Relaxed structures from a DFT study of Se on O's site in GeO2 (P42/mnm)

They can include metastable forms and reference structures, such as a clean host or a free molecule. Learned potentials proposed many of the starting structures, and made any amorphous part.

A periodic cell (Ge78O155Se), relaxed in r2SCAN with forces of up to 0.11 eV/Å left:
234
Lattice="0 13.235 2.8701 -13.235 0 2.8701 8.8233 4.4117 11.4803" pbc="T T T"
O -5.26 0.862 1.432
Ge -2.23 2.22 1.446
O -0.873 5.281 1.435
O -0.968 0.802 1.484
Se -11.656 0.94 2.87
O -7.424 1.353 2.868
O -3.096 1.371 2.883
O 1.357 1.361 2.918
O -5.747 3.082 2.868
O -1.345 3.065 2.871
Ge -8.787 4.449 2.87
Ge -4.412 4.423 2.872
Ge -0.014 4.434 2.884
O -7.461 5.773 2.87
O -3.067 5.764 2.868
O 1.347 5.773 2.878
O -1.358 7.482 2.868
Ge -4.433 8.806 2.87
Ge -0.01 8.822 2.87
O -3.106 10.126 2.87
Ge -6.604 2.218 4.31
Ge -2.211 2.211 4.31
Ge 2.191 2.191 4.348
O -12.374 3.608 4.325
O -7.947 3.571 4.32
O -3.547 3.569 4.306
O 0.853 3.562 4.314
O -9.66 5.299 4.322
O -5.268 5.286 4.306
O -0.867 5.281 4.311
Ge -11.025 6.628 4.311
Ge -6.614 6.63 4.311
Ge -2.214 6.625 4.302
Ge 2.207 6.63 4.309
O -7.965 7.964 4.309
O -3.569 7.954 4.31
O 0.848 7.967 4.306
O -9.68 9.684 4.303
O -5.28 9.671 4.311
O -0.878 9.676 4.31
Ge -6.614 11.021 4.311
Ge -2.276 10.965 4.345
O -3.568 12.362 4.312
O -9.516 0.951 4.352
Ge -10.954 2.367 4.41
O 0.72 12.242 4.354
O -5.744 3.08 5.742
O -1.347 3.068 5.743
Ge -4.408 4.421 5.74
Ge 0 4.416 5.743
O -7.46 5.775 5.748
O -3.064 5.762 5.737
O 1.347 5.764 5.738
O -10.175 7.492 5.745
O -5.765 7.478 5.749
O -1.353 7.483 5.735
O 3.06 7.488 5.745
Ge -8.825 8.834 5.744
Ge -4.431 8.807 5.749
Ge -0.001 8.825 5.743
O -11.888 10.156 5.739
O -7.468 10.161 5.745
O -10.137 11.858 5.738
O -5.75 11.881 5.744
Ge -4.417 13.238 5.747
Ge -8.776 13.256 5.739
O -10.148 3.125 5.824
O 3.058 3.067 5.752
Ge -8.787 4.452 5.755
O -3.096 10.141 5.773
O 1.367 10.141 5.75
O -1.394 11.868 5.753
Ge -0.007 13.222 5.757
Ge -6.602 2.215 7.176
Ge -2.206 2.211 7.179
O -7.95 3.57 7.185
O -3.553 3.556 7.173
O 0.859 3.558 7.178
O 5.261 3.55 7.171
O -9.666 5.298 7.186
O -5.271 5.277 7.176
O -0.855 5.277 7.172
O 3.545 5.269 7.173
Ge -6.616 6.626 7.191
Ge -2.204 6.622 7.162
Ge 2.205 6.621 7.173
O -7.966 7.967 7.179
O -3.562 7.955 7.179
O 0.851 7.958 7.176
O -9.682 9.688 7.179
O -5.277 9.675 7.185
O -0.862 9.683 7.177
O 3.562 9.698 7.173
Ge -11.045 11.026 7.176
Ge -6.612 11.027 7.179
Ge -2.213 11.031 7.191
Ge 2.208 11.035 7.165
O -7.944 12.364 7.175
O -3.56 12.377 7.183
O 0.845 12.369 7.187
O -5.267 14.099 7.182
O -0.869 14.089 7.181
O -5.757 3.067 8.608
O -1.345 3.071 8.612
O 3.062 3.063 8.616
Ge -8.826 4.417 8.613
Ge -4.415 4.411 8.604
Ge 0.004 4.419 8.607
Ge 4.409 4.412 8.605
O -7.476 5.764 8.617
O -3.065 5.751 8.585
O 1.357 5.763 8.608
O 5.73 5.779 8.599
O -5.758 7.479 8.619
O -1.351 7.481 8.598
O 3.075 7.483 8.602
Ge -8.823 8.831 8.61
Ge -4.409 8.823 8.612
Ge 0.004 8.828 8.605
Ge 4.415 8.835 8.603
O -7.474 10.174 8.613
O -3.064 10.17 8.618
O 1.354 10.173 8.6
O -10.191 11.918 8.596
O -5.755 11.89 8.615
O -1.355 11.895 8.617
O 3.06 11.899 8.6
Ge -8.792 13.239 8.614
Ge -4.412 13.24 8.615
Ge -0.011 13.235 8.618
Ge 4.409 13.244 8.609
O -7.429 14.583 8.63
O -3.064 14.588 8.614
O 1.336 14.579 8.637
O -3.561 3.543 10.034
O 0.862 3.547 10.041
O -5.276 5.264 10.041
O -0.839 5.279 10.037
O 3.566 5.272 10.04
Ge -6.62 6.62 10.049
Ge -2.215 6.601 10.004
Ge 2.225 6.627 10.036
Ge 6.595 6.629 10.038
O -7.961 7.975 10.043
O -3.556 7.969 10.04
O 0.879 7.981 10.034
O 5.275 7.98 10.045
O -5.273 9.689 10.042
O -0.838 9.708 10.035
O 3.556 9.694 10.036
Ge -6.617 11.035 10.044
Ge -2.204 11.036 10.05
Ge 2.207 11.038 10.027
O -7.967 12.375 10.049
O -3.551 12.379 10.047
O 0.854 12.375 10.047
O 5.258 12.371 10.037
O 3.542 14.091 10.043
O -9.669 14.104 10.051
O -5.257 14.101 10.053
O -0.861 14.097 10.05
Ge 2.203 15.445 10.059
O -3.05 5.77 11.433
O -1.321 7.535 11.397
O 5.728 14.55 11.449
Ge -4.415 4.396 11.463
Ge 0.036 4.413 11.474
Ge 4.403 4.404 11.479
O 1.4 5.758 11.456
O 5.756 5.756 11.48
O 7.502 7.45 11.481
O -5.755 7.474 11.483
O 3.083 7.491 11.473
Ge -4.422 8.842 11.47
Ge 4.41 8.842 11.476
Ge 0.04 8.861 11.465
O -7.472 10.174 11.477
O -3.06 10.177 11.477
O 1.367 10.184 11.472
O 5.756 10.178 11.474
O -5.759 11.893 11.478
O -1.349 11.9 11.482
O 3.058 11.889 11.471
Ge -4.405 13.237 11.482
Ge -0.001 13.239 11.483
Ge 4.39 13.219 11.472
O -7.473 14.584 11.475
O -3.056 14.583 11.484
O 1.345 14.582 11.485
Ge -2.128 6.777 12.81
O -5.378 5.212 12.866
O -0.691 5.36 12.865
Ge 2.221 6.629 12.906
O -3.549 8.017 12.898
O 0.878 7.982 12.9
O 5.275 7.984 12.91
O -5.282 9.691 12.915
O -0.834 9.709 12.899
O 3.556 9.697 12.914
Ge -6.622 11.04 12.91
Ge -2.2 11.035 12.915
Ge 2.211 11.041 12.91
Ge 6.608 11.038 12.911
O -3.558 12.368 12.913
O 0.859 12.376 12.916
O 5.253 12.366 12.909
O -5.271 14.092 12.912
O -0.847 14.104 12.918
O 3.541 14.083 12.91
O 7.947 14.085 12.909
Ge -6.623 15.439 12.902
Ge -2.199 15.444 12.918
Ge 2.206 15.434 12.92
Ge 6.549 15.373 12.876
O 5.255 16.77 12.909
O -5.766 11.894 14.347
Ge -4.41 13.235 14.345
O -3.042 14.55 14.337
O -5.805 16.278 14.337
O -1.305 7.583 14.35
Ge -4.42 8.848 14.351
O -3.057 10.177 14.353
O -1.347 11.894 14.352
O 3.057 11.891 14.35
Ge 0 13.239 14.354
O 1.351 14.576 14.353
O 7.339 16.193 14.35
O -1.363 16.325 14.361
O 3.067 16.291 14.35
Ge 8.498 17.508 14.35
O -3.69 16.652 15.736
O -3.562 12.375 15.786
Ge -2.221 15.436 15.78
O 0.882 16.773 15.786

A periodic cell (Ge78O155Se, charge +2), relaxed in r2SCAN:
234
Lattice="0 13.235 2.8701 -13.235 0 2.8701 8.8233 4.4117 11.4803" pbc="T T T"
O -5.223 0.874 1.41
O -0.868 5.256 1.438
Ge -2.281 2.356 1.535
O -1.071 0.892 1.684
O -7.44 1.339 2.864
O -3.158 1.438 2.913
O -10.215 3.011 2.873
O -5.758 3.071 2.867
O -1.373 3.126 2.93
Ge -8.812 4.414 2.871
Ge -4.44 4.441 2.893
Ge 0.003 4.445 2.9
O -3.067 5.755 2.868
O 1.353 5.765 2.873
O -5.769 7.473 2.872
O -1.343 7.471 2.866
Ge -4.426 8.797 2.868
Ge 0.016 8.814 2.865
O -1.379 11.811 2.876
Se -12.023 0.649 3.034
O 1.32 1.375 2.982
O -9.643 0.862 4.316
Ge -6.604 2.204 4.31
Ge -2.231 2.221 4.35
O -7.982 3.532 4.301
O -12.396 3.551 4.334
O -3.565 3.579 4.316
O 0.864 3.57 4.327
O -9.696 5.238 4.304
O -5.286 5.282 4.316
O -0.851 5.294 4.324
Ge -11.021 6.615 4.308
Ge -6.628 6.619 4.304
Ge -2.204 6.621 4.304
Ge 2.219 6.618 4.311
O -7.966 7.96 4.298
O -3.553 7.962 4.305
O 0.873 7.975 4.304
O -9.685 9.681 4.309
O -5.262 9.673 4.308
O -0.867 9.667 4.292
Ge -2.245 10.945 4.335
Ge -6.618 10.999 4.315
O -3.523 12.378 4.308
O 1.002 12.538 4.285
Ge 2.208 2.205 4.372
Ge -11.014 2.26 4.424
O -5.76 3.068 5.739
Ge -4.413 4.421 5.748
O -7.479 5.759 5.735
O -3.063 5.765 5.737
O 1.353 5.769 5.743
O -10.16 7.466 5.738
O -5.765 7.472 5.735
O -1.343 7.486 5.735
O 3.077 7.479 5.738
Ge -8.815 8.81 5.73
Ge -4.421 8.8 5.745
Ge 0.008 8.824 5.734
O -11.879 10.182 5.749
O -7.47 10.161 5.746
O 1.321 10.233 5.704
O -10.154 11.902 5.715
O -5.744 11.883 5.73
O -1.297 11.851 5.716
Ge -8.759 13.228 5.742
Ge -4.41 13.241 5.749
O -10.16 3.077 5.799
O -1.349 3.071 5.759
O 3.077 3.06 5.769
Ge -8.804 4.419 5.75
Ge 0.007 4.42 5.753
O -3.072 10.158 5.768
Ge -0.004 13.255 5.817
Ge -6.61 2.201 7.173
Ge -2.209 2.21 7.188
O -7.957 3.552 7.179
O -3.555 3.554 7.172
O 0.873 3.558 7.183
O 5.282 3.559 7.179
O -9.676 5.27 7.18
O -5.274 5.272 7.172
O -0.847 5.277 7.178
O 3.548 5.261 7.173
Ge -6.614 6.616 7.169
Ge -2.197 6.62 7.16
Ge 2.216 6.619 7.171
O -7.956 7.957 7.167
O -3.552 7.957 7.175
O 0.881 7.983 7.165
O -9.659 9.667 7.169
O -5.265 9.674 7.174
O -0.848 9.683 7.167
O 3.544 9.684 7.151
Ge -10.955 10.995 7.157
Ge -6.598 11.021 7.177
Ge -2.185 11.032 7.185
Ge 2.212 11.036 7.164
O -7.942 12.366 7.178
O -3.523 12.39 7.167
O 0.86 12.383 7.196
O -5.282 14.075 7.184
O -0.895 14.089 7.217
O -5.756 3.059 8.605
O -1.333 3.06 8.609
Ge -8.817 4.41 8.613
Ge -4.414 4.407 8.598
Ge 0.012 4.41 8.606
Ge 4.418 4.415 8.604
O -3.058 5.75 8.589
O -7.471 5.755 8.6
O 1.367 5.76 8.612
O 5.702 5.823 8.581
O -5.752 7.473 8.602
O -1.335 7.477 8.593
O 3.08 7.475 8.608
Ge -8.8 8.812 8.605
Ge -4.402 8.822 8.608
Ge 0.011 8.826 8.6
Ge 4.393 8.842 8.582
O -7.464 10.166 8.608
O -3.051 10.164 8.607
O 1.35 10.179 8.596
O -10.143 11.879 8.605
O -5.742 11.876 8.608
O -1.339 11.886 8.617
O 3.064 11.892 8.6
Ge -8.799 13.228 8.622
Ge -4.407 13.225 8.615
Ge -0.009 13.243 8.64
Ge 4.417 13.231 8.61
O -7.468 14.581 8.611
O -3.08 14.588 8.631
O 1.341 14.583 8.65
O -3.537 3.531 10.003
O 0.884 3.546 10.035
O -5.249 5.258 10.047
O -0.836 5.269 10.039
Ge -6.609 6.603 10.016
Ge -2.199 6.6 9.998
Ge 2.213 6.624 10.04
Ge 6.559 6.761 9.957
O -3.544 7.947 10.042
O -7.96 7.971 10.038
O 0.882 7.977 10.034
O -5.243 9.688 10.042
O -0.84 9.691 10.034
O 3.541 9.701 10.023
Ge -6.604 11.018 10.043
Ge -2.201 11.019 10.046
Ge 2.197 11.046 10.029
O -3.548 12.36 10.047
O 5.266 12.357 10.04
O -5.271 14.079 10.047
O 3.551 14.083 10.046
O 3.603 5.286 10.066
O 5.226 7.988 10.067
O -7.95 12.368 10.051
O 0.854 12.372 10.054
O -9.676 14.09 10.052
O -0.867 14.088 10.062
Ge 2.215 15.439 10.071
O -5.777 7.536 11.432
O -1.308 7.51 11.402
Ge -4.364 4.334 11.451
Ge 4.363 4.337 11.478
Ge 0.028 4.383 11.461
Ge 7.719 4.716 11.475
O 5.961 5.629 11.477
O -3.018 5.744 11.47
O 1.379 5.748 11.471
O 7.487 7.429 11.495
O 3.061 7.499 11.479
Ge -4.388 8.817 11.473
Ge 0.037 8.853 11.463
Ge 4.356 8.89 11.476
O -3.042 10.133 11.491
O -7.466 10.15 11.48
O 1.358 10.176 11.479
O 5.759 10.163 11.476
O -5.75 11.867 11.482
O -1.343 11.868 11.483
O 3.058 11.88 11.477
Ge -4.407 13.226 11.477
Ge -0.006 13.228 11.486
Ge 4.397 13.21 11.471
O 5.74 14.549 11.451
O -7.476 14.579 11.477
O -3.058 14.568 11.478
O 1.35 14.571 11.485
O 3.081 16.293 11.502
O -5.39 5.345 12.696
Ge -2.055 6.669 12.797
O -0.782 5.29 12.893
Ge 2.216 6.622 12.907
O -3.555 7.863 12.948
O 0.84 7.944 12.913
O 5.218 7.998 12.895
O -5.257 9.642 12.921
O -0.863 9.654 12.916
O 3.535 9.705 12.928
Ge -6.614 11.025 12.91
Ge -2.199 11.023 12.917
Ge 2.19 11.046 12.917
Ge 6.617 11.031 12.914
O -3.557 12.344 12.905
O 0.853 12.372 12.92
O 5.266 12.364 12.91
O -5.27 14.077 12.91
O -0.85 14.082 12.911
O 3.553 14.077 12.914
O 7.97 14.076 12.909
Ge -6.616 15.432 12.899
Ge -2.189 15.425 12.903
Ge 2.201 15.411 12.914
Ge 6.586 15.352 12.871
O 5.301 16.784 12.918
O 1.341 10.166 14.349
O -5.752 11.87 14.346
Ge -4.4 13.218 14.335
O -3.031 14.522 14.314
O 5.743 14.555 14.343
O -5.783 16.272 14.343
O -1.321 16.283 14.333
Ge -4.394 8.829 14.364
O -3.053 10.151 14.352
O -1.342 11.872 14.351
Ge -0.011 13.236 14.353
O 1.347 14.57 14.354
O 3.062 16.264 14.353
Ge -2.237 15.436 15.75
O -3.604 16.663 15.683
O -3.547 12.369 15.782
O 0.884 16.779 15.78

A periodic cell (Ge78O155Se, charge +4), relaxed in r2SCAN with forces of up to 0.10 eV/Å left:
234
Lattice="0 13.235 2.8701 -13.235 0 2.8701 8.8233 4.4117 11.4803" pbc="T T T"
O -5.282 0.873 1.44
O -0.877 0.934 1.429
O -0.864 5.258 1.435
Ge -2.33 2.295 1.457
O 1.342 1.363 2.846
O -3.064 1.338 2.862
O -7.505 1.365 2.869
O -5.785 3.079 2.868
O -1.377 3.084 2.863
Ge -4.445 4.43 2.884
Ge -0.019 4.419 2.884
O -7.471 5.768 2.874
O -3.083 5.751 2.865
O 1.343 5.758 2.865
O -1.387 7.449 2.864
O -5.767 7.472 2.874
Ge -0.083 8.734 2.868
Ge -4.448 8.804 2.873
O -9.772 0.852 4.287
Ge -6.62 2.21 4.305
Ge -2.219 2.214 4.308
O -12.372 3.522 4.299
O -8.006 3.538 4.302
O -3.573 3.548 4.294
O 0.848 3.547 4.301
O -9.703 5.235 4.306
O -5.279 5.271 4.317
O -0.867 5.277 4.306
Ge -11.019 6.62 4.313
Ge -6.598 6.614 4.313
Ge -2.239 6.601 4.31
Ge 2.214 6.609 4.309
O -7.944 7.944 4.292
O -3.568 7.963 4.308
O 0.871 7.998 4.278
O -9.654 9.616 4.327
O -5.282 9.68 4.315
O -0.854 9.718 4.288
Ge -6.626 11.024 4.308
Ge -2.32 10.976 4.339
O -3.58 12.376 4.301
Ge 2.191 2.202 4.364
Ge -10.901 2.343 4.449
O 0.963 12.266 4.494
O -7.505 1.367 5.731
O -5.776 3.068 5.737
O -1.35 3.064 5.729
Ge -4.413 4.397 5.74
Ge -0.006 4.418 5.742
O -7.466 5.769 5.742
O -3.075 5.752 5.74
O 1.341 5.769 5.732
O -10.15 7.46 5.742
O -5.765 7.469 5.75
O -1.354 7.489 5.715
O 3.061 7.482 5.741
Ge -8.753 8.755 5.744
Ge -4.437 8.804 5.749
Ge 0.006 8.823 5.738
O -7.493 10.173 5.744
O -11.995 10.338 5.738
O -10.195 11.881 5.738
O -5.79 11.897 5.741
O -1.371 11.91 5.704
Ge -12.951 11.965 5.742
Ge -4.439 13.233 5.746
Ge -8.817 13.255 5.74
O -10.13 3.107 5.844
O 3.061 3.069 5.761
Ge -8.778 4.454 5.765
O 1.412 10.122 5.756
O -3.086 10.157 5.773
Ge 0.006 13.204 5.804
Ge -6.619 2.208 7.178
Ge -2.207 2.202 7.159
O -3.556 3.54 7.163
O -7.947 3.568 7.19
O 0.857 3.561 7.17
O 5.274 3.56 7.191
O -9.665 5.286 7.189
O -5.27 5.259 7.171
O -0.865 5.277 7.168
O 3.553 5.279 7.18
Ge -6.593 6.6 7.195
Ge -2.206 6.627 7.153
Ge 2.199 6.622 7.176
O -7.939 7.94 7.195
O -3.561 7.961 7.174
O 0.845 7.962 7.171
O -9.649 9.618 7.155
O -5.285 9.678 7.178
O -0.848 9.709 7.155
O 3.563 9.678 7.171
Ge -6.622 11.025 7.181
Ge -2.21 11.04 7.186
Ge 2.214 11.012 7.208
O -8.001 12.391 7.175
O -3.565 12.377 7.167
O 0.867 12.371 7.198
O -5.284 14.099 7.173
O -0.853 14.102 7.166
Ge -10.844 10.961 7.272
O -5.752 3.068 8.615
O -1.344 3.059 8.592
O 3.062 3.065 8.62
Ge -8.819 4.414 8.625
Ge -4.406 4.4 8.588
Ge -0.003 4.416 8.597
Ge 4.388 4.413 8.612
O 5.771 5.746 8.624
O -7.462 5.752 8.626
O -3.073 5.751 8.587
O 1.337 5.77 8.609
O -5.748 7.469 8.622
O -1.359 7.489 8.587
O 3.062 7.484 8.608
Ge -8.794 8.784 8.633
Ge -4.414 8.828 8.607
Ge -0.008 8.832 8.598
Ge 4.389 8.849 8.606
O -7.494 10.175 8.611
O -3.063 10.168 8.609
O 1.343 10.173 8.616
O -5.777 11.894 8.606
O -1.358 11.901 8.606
O 3.066 11.893 8.615
Ge -8.807 13.248 8.633
Ge -4.42 13.234 8.61
Ge -0.013 13.234 8.628
Ge 4.412 13.244 8.619
O -3.066 14.575 8.598
O 1.33 14.58 8.628
O -10.103 11.87 8.666
O -3.534 3.541 10.021
O 0.87 3.575 10.032
O -0.879 5.273 10.039
O 3.546 5.287 10.05
Ge -6.613 6.619 10.05
Ge -2.224 6.614 9.986
Ge 2.19 6.634 10.036
Ge 6.496 6.705 10.028
O -3.564 7.955 10.049
O 0.862 7.986 10.033
O -5.275 9.687 10.04
O -0.854 9.706 10.031
O 3.527 9.705 10.037
Ge -6.623 11.035 10.048
Ge -2.218 11.031 10.045
Ge 2.194 11.051 10.042
O -3.566 12.37 10.044
O 0.85 12.376 10.049
O -9.699 14.097 10.048
O -5.281 14.095 10.042
O -0.867 14.091 10.045
O 3.539 14.094 10.046
O -5.253 5.272 10.05
O -7.96 7.955 10.069
O 5.221 8.008 10.061
O -7.949 12.4 10.06
O 5.263 12.381 10.051
Ge 2.2 15.447 10.064
Ge -4.399 4.376 11.415
O -1.31 7.52 11.377
O 5.74 14.57 11.45
Ge 0.014 4.426 11.455
Ge 4.374 4.42 11.483
O -3.068 5.772 11.505
O 1.321 5.78 11.486
O 5.748 5.781 11.484
O -5.779 7.492 11.493
O 3.037 7.495 11.482
O 7.483 7.461 11.483
Ge -4.428 8.834 11.467
Ge 0.032 8.876 11.457
Ge 4.344 8.875 11.48
O -7.476 10.172 11.485
O -3.064 10.154 11.487
O 1.35 10.185 11.487
O 5.747 10.167 11.471
O -5.76 11.887 11.487
O -1.349 11.88 11.479
O 3.054 11.889 11.48
Ge -4.421 13.235 11.477
Ge -0.004 13.236 11.474
Ge 4.38 13.225 11.477
O -7.48 14.594 11.483
O -3.067 14.571 11.462
O 1.337 14.585 11.485
Ge -2.079 6.756 12.773
O -5.286 5.345 12.925
O -0.95 5.264 12.931
Ge 2.193 6.63 12.914
O -3.548 7.932 12.927
O 0.81 7.953 12.917
O 5.215 8.008 12.905
O -5.27 9.671 12.919
O -0.885 9.652 12.921
O 3.527 9.703 12.928
Ge -6.628 11.047 12.914
Ge -2.211 11.041 12.909
Ge 2.203 11.048 12.915
Ge 6.576 11.021 12.902
O -3.564 12.367 12.914
O 0.861 12.367 12.905
O 5.255 12.379 12.911
O -5.26 14.112 12.927
O -0.85 14.074 12.91
O 3.539 14.094 12.917
O 7.969 14.126 12.926
Ge -2.191 15.413 12.87
Ge 2.192 15.442 12.918
Ge 6.504 15.389 12.883
Ge -6.617 15.452 12.906
O 5.25 16.79 12.928
Ge -4.406 13.236 14.345
Ge 0.023 13.204 14.33
O -2.999 14.53 14.327
O -1.277 16.275 14.288
Se -4.25 5.497 14.352
O -1.426 7.408 14.351
Ge -4.398 8.88 14.352
Ge 0.037 8.871 14.351
O -3.06 10.181 14.357
O -5.758 11.884 14.363
O -1.341 11.877 14.353
O 1.328 14.585 14.357
O 5.715 14.551 14.351
O -5.775 16.318 14.387
O 3.039 16.306 14.358
O 7.362 16.256 14.351
O -3.447 16.677 15.599
Ge -2.023 15.374 15.683
O -3.54 12.409 15.804
O 0.821 16.803 15.784

A periodic cell (Ge78O155Se, charge +1, atomic moments summing to 0.8 μB), relaxed in r2SCAN:
234
Lattice="0 13.235 2.8701 -13.235 0 2.8701 8.8233 4.4117 11.4803" pbc="T T T"
O -0.933 0.8 1.45
O -5.267 0.864 1.433
Ge -2.229 2.219 1.44
O -0.864 5.275 1.436
Se -11.81 1.108 2.871
O -7.446 1.363 2.868
O -3.08 1.36 2.875
O 1.373 1.376 2.909
O -5.754 3.082 2.866
O -1.336 3.057 2.863
Ge -4.413 4.423 2.869
Ge -0.011 4.431 2.885
Ge -8.778 4.464 2.871
O -7.459 5.781 2.871
O -3.067 5.76 2.865
O 1.352 5.769 2.876
O -1.36 7.477 2.866
Ge -0.016 8.816 2.869
O -3.122 10.113 2.87
O -9.592 0.93 4.328
Ge -6.604 2.224 4.31
Ge -2.211 2.213 4.307
O -12.351 3.598 4.32
O -7.952 3.576 4.321
O -3.551 3.564 4.301
O 0.856 3.563 4.314
O -9.662 5.296 4.323
O -5.271 5.283 4.306
O -0.867 5.279 4.309
Ge -11.024 6.632 4.313
Ge -6.61 6.634 4.313
Ge -2.217 6.622 4.3
Ge 2.207 6.631 4.312
O -7.967 7.97 4.309
O -3.574 7.951 4.311
O 0.848 7.97 4.303
O -9.675 9.702 4.313
O -5.285 9.671 4.314
O -0.882 9.674 4.308
Ge -6.616 11.02 4.312
O 0.74 12.268 4.332
O -3.577 12.356 4.312
Ge 2.188 2.194 4.364
Ge -10.894 2.396 4.446
Ge -2.299 10.944 4.352
O -5.751 3.077 5.742
O -1.348 3.068 5.74
Ge -4.409 4.42 5.74
Ge -0.001 4.419 5.744
O -7.458 5.786 5.75
O -3.066 5.759 5.735
O 1.349 5.766 5.74
O -10.175 7.496 5.747
O -1.355 7.482 5.731
O 3.058 7.498 5.744
Ge -8.821 8.831 5.745
Ge -0.005 8.823 5.741
O -11.891 10.164 5.738
O -7.477 10.172 5.746
O 1.358 10.151 5.745
O -5.766 11.891 5.745
O -1.393 11.871 5.74
O -10.229 11.964 5.738
Ge -4.419 13.239 5.746
Ge -8.765 13.254 5.739
O 3.06 3.071 5.76
Ge -8.772 4.471 5.765
O -5.767 7.48 5.752
Ge -4.436 8.803 5.75
O -3.102 10.138 5.782
Ge -0.009 13.23 5.757
O -10.12 3.138 5.858
Ge -6.61 2.214 7.175
Ge -2.208 2.211 7.176
O -7.939 3.58 7.191
O -3.556 3.554 7.172
O 0.857 3.559 7.178
O 5.263 3.554 7.176
O -9.658 5.309 7.192
O -5.273 5.277 7.176
O -0.858 5.278 7.171
O 3.55 5.276 7.178
Ge -6.612 6.63 7.198
Ge -2.206 6.623 7.157
Ge 2.205 6.625 7.174
O -7.966 7.973 7.182
O -3.565 7.955 7.18
O 0.851 7.963 7.173
O -9.675 9.705 7.171
O -5.281 9.676 7.185
O -0.863 9.688 7.172
O 3.561 9.701 7.171
Ge -11.042 11.017 7.178
Ge -6.613 11.027 7.181
Ge -2.211 11.037 7.191
Ge 2.205 11.036 7.165
O -7.966 12.371 7.176
O -3.564 12.378 7.18
O 0.847 12.377 7.179
O -5.271 14.102 7.178
O -0.864 14.096 7.176
O -5.754 3.066 8.609
O -1.35 3.073 8.612
O 3.059 3.067 8.619
Ge -8.823 4.422 8.619
Ge -4.417 4.41 8.603
Ge 0.002 4.418 8.606
Ge 4.406 4.414 8.609
O -3.069 5.75 8.581
O -7.472 5.768 8.623
O 1.351 5.765 8.61
O 5.746 5.769 8.61
O -5.755 7.482 8.624
O -1.351 7.483 8.591
O 3.074 7.483 8.604
Ge -8.823 8.834 8.613
Ge -4.409 8.828 8.611
Ge 0.002 8.833 8.601
Ge 4.412 8.834 8.605
O -7.478 10.179 8.613
O -3.063 10.173 8.617
O 1.352 10.179 8.597
O -10.199 11.922 8.593
O -5.762 11.894 8.613
O -1.356 11.902 8.613
O 3.06 11.902 8.596
Ge -8.809 13.239 8.618
Ge -4.414 13.242 8.613
Ge -0.012 13.236 8.618
Ge 4.41 13.245 8.61
O -7.459 14.591 8.617
O -3.065 14.587 8.61
O 1.333 14.581 8.641
O 0.855 3.549 10.044
O -3.56 3.55 10.041
O -5.272 5.27 10.046
O -0.848 5.279 10.036
O 3.559 5.274 10.046
Ge -2.22 6.603 9.988
Ge 2.215 6.627 10.037
Ge 6.597 6.629 10.045
O -7.96 7.976 10.048
O -3.552 7.97 10.04
O 0.886 7.992 10.029
O 5.275 7.977 10.047
O -5.272 9.688 10.043
O -0.834 9.719 10.029
O 3.555 9.695 10.036
Ge -6.618 11.036 10.045
Ge -2.206 11.039 10.048
Ge 2.208 11.043 10.022
O -7.97 12.378 10.046
O -3.556 12.38 10.046
O 0.853 12.378 10.046
O 5.256 12.368 10.036
O -5.267 14.1 10.048
O -0.864 14.099 10.05
O 3.539 14.091 10.042
Ge -6.62 6.624 10.055
O -9.675 14.106 10.051
Ge 2.203 15.446 10.065
O -3.036 5.785 11.443
O -1.294 7.547 11.364
O 5.723 14.548 11.438
Ge -4.419 4.403 11.464
Ge 0.018 4.412 11.469
Ge 4.396 4.403 11.481
O 1.369 5.766 11.469
O 5.761 5.751 11.482
O 7.515 7.449 11.482
O -5.744 7.466 11.493
O 3.076 7.488 11.472
Ge -4.418 8.84 11.469
Ge 4.408 8.84 11.475
Ge 0.053 8.881 11.457
O -7.471 10.172 11.478
O -3.057 10.174 11.479
O 1.37 10.193 11.472
O 5.761 10.172 11.473
O -5.761 11.893 11.478
O -1.35 11.902 11.481
O 3.057 11.89 11.469
Ge -4.411 13.239 11.48
Ge -0.003 13.242 11.482
Ge 4.384 13.216 11.47
O -7.477 14.588 11.475
O -3.064 14.586 11.482
O 1.341 14.585 11.486
Ge -2.067 6.803 12.775
O -5.343 5.21 12.901
O -0.766 5.339 12.889
Ge 2.219 6.635 12.905
O -3.526 8.006 12.904
O 0.872 7.986 12.9
O 5.272 7.979 12.908
O -5.272 9.686 12.913
O -0.837 9.707 12.899
O 3.553 9.696 12.912
Ge -6.624 11.039 12.909
Ge -2.199 11.042 12.914
Ge 2.212 11.046 12.909
Ge 6.605 11.036 12.909
O -3.558 12.372 12.913
O 0.858 12.379 12.916
O 5.25 12.364 12.906
O -5.274 14.093 12.913
O -0.852 14.106 12.92
O 3.536 14.083 12.91
O 7.942 14.083 12.908
Ge -6.619 15.445 12.901
Ge -2.204 15.444 12.914
Ge 2.202 15.435 12.921
Ge 6.525 15.353 12.869
O 5.249 16.766 12.911
O -5.765 11.888 14.346
Ge -4.415 13.233 14.344
Ge 4.382 13.212 14.35
O -3.052 14.56 14.34
O -1.292 7.572 14.351
Ge -4.412 8.859 14.351
O -3.051 10.179 14.353
O -1.347 11.9 14.355
O 3.055 11.891 14.351
Ge -0.001 13.243 14.353
O 1.345 14.582 14.356
O 7.306 16.156 14.35
O -5.802 16.279 14.35
O -1.373 16.328 14.362
O 3.056 16.296 14.354
Ge 8.5 17.401 14.351
O -3.562 12.378 15.786
Ge -2.219 15.428 15.778
O -3.671 16.679 15.759
O 0.859 16.779 15.785
